We ran r²SCAN+rVV10 on AcIBrF [R3m, no. 160] and found that its electron mass (in the ab plane) is 0.57 m_e and its electron mass (along c) is 1.6 m_e.
When Ta6NbPd [Cmmm] is calculated with r²SCAN, the mean Bader basin volume (Ta) is 17.3 Å³, the mean Bader basin volume (Nb) is 16.5 Å³ and the mean Bader basin volume (Pd) is 19.8 Å³.
As measured, LiNbO3 (R3c) has a volume of 10.62 Å³/atom (300 K, diffraction). When LiNbO₃ [C2/m, no. 12] is calculated with r²SCAN, the volume is 12.1 Å³ per atom.
We ran r²SCAN on Ni₇GaAs₂ [I4/mmm, no. 139] and found that its mean Bader basin volume (Ni) is 11.6 Å³, its mean Bader basin volume (Ga) is 11.3 Å³ and its mean Bader basin volume (As) is 15.3 Å³.
We ran r²SCAN on LiAlGeS₄ [I4̄, no. 82] and found that its r2SCAN gap without the coupling is 3.08 eV.
We ran r²SCAN on Nb₂FePt [P4/mmm, no. 123] and found that its mean spins with what they induce (Fe) is 1.42 μB.
We ran r²SCAN on NiSiAsP2 [Cm] and found that its field gradient Vzz (Ni) is 2.01 ×10²¹ V/m², its field gradient's asymmetry (Ni) is 0.17, its quadrupole coupling size (Ni) is 7.87 MHz, its highest NQR line (Ni) is 3.95 MHz, its field gradient Vzz (Si) is -3.57 ×10²¹ V/m² and its field gradient's asymmetry (Si) is 0.09.
When NiRh2B [Pnma] is calculated with r²SCAN, the mean Bader basin volume (Ni) is 9.9 Å³, the mean Bader basin volume (Rh) is 14.4 Å³ and the mean Bader basin volume (B) is 6.8 Å³.
We ran r²SCAN on CaCo₄Sb₁₂ [Im3̄, no. 204] and found that its states at Fermi level with spin-orbit coupling is 0.39 per eV per atom.
We ran r²SCAN on CaTiAs₂ [R3̄m, no. 166] (remark: metallic, and in good metals electrons carry most of the heat) and found that its bulk over shear modulus is 1.63, its longitudinal sound speed is 5.52 km/s, its transverse sound speed is 3.21 km/s, its mean sound speed is 3.56 km/s, its Debye temperature is 383 K and its minimum lattice thermal conductivity is 0.87 W/(m K).
When V₃RhAu [I4mm, no. 107] is calculated with r²SCAN, the volume is 14.2 Å³ per atom.
We ran r²SCAN+rVV10 on C8H7N3O4 [P-1] and found that its mean Bader charge (C) is 0.78 e, its mean Bader charge (H) is 0.39 e, its mean Bader charge (O) is -1.25 e and its mean Bader charge (N) is -1.33 e.
When K2Au(IO3)5 [Cmc21] is calculated with r²SCAN, the mean electron effective mass is 5.60 electron masses.
We ran r²SCAN+rVV10 on Cs₃TlBi₂ [Ibam, no. 72] and found that its shear modulus is 5.4 GPa, its Young's modulus is 14.0 GPa, its Poisson ratio is 0.28, its density is 5.76 g/cm³, its hydrostatic bulk modulus is 10.1 GPa and its universal anisotropy index is 0.85.
When LaNiRhGaSb [P4/nmm, no. 129] is calculated with r²SCAN, the interband ε2 (0.5 eV) is 63, the interband ε2 (0.75 eV) is 33, the interband ε2 (1 eV) is 29, the interband ε2 (1.25 eV) is 23, the interband ε2 (1.5 eV) is 19 and the interband ε2 (2 eV) is 15.
We ran HSE on BiFeO₃ [Pm, no. 6] and found that its calculated band gap is 3.08 eV.
We ran r²SCAN on SrPd₁₂ [I4/mmm, no. 139] and found that its width of hyperbolic range is 0.00 eV and its mean interband ε2 from 800 to 2500 nm is 47.
We ran r²SCAN with spin–orbit coupling on Li₂TaNbOs₂Si₂ [P4̄m2, no. 115] and found that its valence spin splitting is 0.00 meV, its valence spin splitting coefficient α is 0.08 eV Å and its conduction spin splitting is 0.00 meV.
We ran r²SCAN on LiSr₂Ge₃ [Pnnm, no. 58] and found that its nearest neighbours (Ge–Ge) is 2.47 Å, its nearest neighbours (Li–Ge) is 2.79 Å and its nearest neighbours (Sr–Ge) is 3.10 Å.
We ran r²SCAN on LaGa₂Sn [P4/mmm, no. 123] and found that its states at the Fermi level per eV per atom of its element (La 5d) is 0.52, its states at the Fermi level per eV per atom of its element (La 4f) is 0.15, its states at the Fermi level per eV per atom of its element (Ga 4s) is 0.13, its states at the Fermi level per eV per atom of its element (Ga 4p) is 0.37, its states at the Fermi level per eV per atom of its element (Sn 5s) is 0.052 and its states at the Fermi level per eV per atom of its element (Sn 5p) is 0.43.
We ran r²SCAN+rVV10 on Na₄Bi₃InTe₈ [R3̄m, no. 166] and found that its field gradient Vzz (Bi) is 3.57 ×10²¹ V/m², its field gradient's asymmetry (Bi) is 0.22, its quadrupole coupling size (Bi) is 36.5 MHz, its highest NQR line (Bi) is 6.05 MHz, its field gradient Vzz (In) is 0.29 ×10²¹ V/m² and its field gradient's asymmetry (In) is 0.00.
When TaBe12 [I4/mmm] is calculated with r²SCAN, the reflectance (450 nm) is 45 %, the reflectance (550 nm) is 53 %, the reflectance (633 nm) is 53 % and the reflectance (650 nm) is 54 %.
When Ca₃IrN₃ [P6₃/m, no. 176] is calculated with r²SCAN, the mean interband ε2 from 800 to 2500 nm is 5.5.
When LaVSe₄ [P1̄, no. 2] is calculated with r²SCAN+rVV10, the mean Bader basin volume (La) is 22.3 Å³, the mean Bader basin volume (V) is 10.5 Å³ and the mean Bader basin volume (Se) is 35.3 Å³.
We ran r²SCAN+rVV10 on C8H5KO4 [Pca21] and found that its formation energy is -0.61 eV per atom.
When Ca5La [P-62m] is calculated with r²SCAN, the electrons per atom (filled shells, La 5d) is 3.0, the band centre from the Fermi level (filled shells, La 5d) is -0.76 eV, the electrons per atom (filled shells, La 4f) is 0.1 and the band centre from the Fermi level (filled shells, La 4f) is -0.56 eV.
When Ti₃SeBr₇ [P3, no. 143] is calculated with r²SCAN+U+rVV10, the Curie Weiss temperature is 62 K.
When NaTl3(SeO4)2 [P-3m1] is calculated with r²SCAN, the energy above hull is 4 meV/atom, the cohesive energy is 3.56 eV/atom, the density is 6.42 g/cm³ and the formation energy with spin-orbit coupling is -1.009 eV/atom.
We ran r²SCAN on Rb₂PbW₃O₁₂ [R3̄m, no. 166] and found that its mean Bader charge (Rb) is 0.92 e, its mean Bader charge (Pb) is 2.24 e, its mean Bader charge (W) is 3.19 e and its mean Bader charge (O) is -1.14 e.
We ran r²SCAN on Li₂NpZr₂S₆ [C2/m, no. 12] and found that its states at the Fermi level is 0.34 per eV per atom.
We ran r²SCAN+rVV10 on Rb₃LuP₂ [Ibam, no. 72] and found that its field gradient Vzz (Lu) is -15.5 ×10²¹ V/m², its field gradient's asymmetry (Lu) is 0.22, its quadrupole coupling size (Lu) is 1306 MHz, its highest NQR line (Lu) is 279 MHz, its field gradient Vzz (P) is 2.15 ×10²¹ V/m² and its field gradient's asymmetry (P) is 0.07.
We ran r²SCAN on Sc₆MgZn₅ [Immm, no. 71] and found that its resistivity times mean free path along worst axis is 17.4 ×10⁻¹⁶ Ω m².